DFT results

Crystal, Symmetry, System, measured, Functional, Remark, Average volume per atom [Å^3/atom]
Au2BaSb2, No. 11, -, -, HSE03+SOC, -, 26.5
HgMgSiGeP4, No. 82, -, -, DFT (PBEsol), -, 21.4
Mg2Zn3O5, I-4m2, -3% biaxial strain in the (001) plane, -, r2SCAN meta-GGA, -, 11.6
AlMg2Hg3Y3La3, No. 44, -, -, MACE-MPA-0 (machine-learned potential), -, 28.1
NbNaF6, No. 225, -, -, DFT (PBEsol), -, 18.4
NiMn2Cr, No. 123, under uniaxial strain of -0.75% in the [100] direction, -, DFT (PBEsol), doubtful, 11.3
ordered Mg0.25Cd0.75S, No. 160, -1.5% (10-10) biaxial strain, -, DFT (PBEsol), -, 23.8
SnSe2, No. 166, -, SnSe2 (P-3m1): volume = 25.73 Å³/atom (diffraction), DFT-LDA, -, 25.3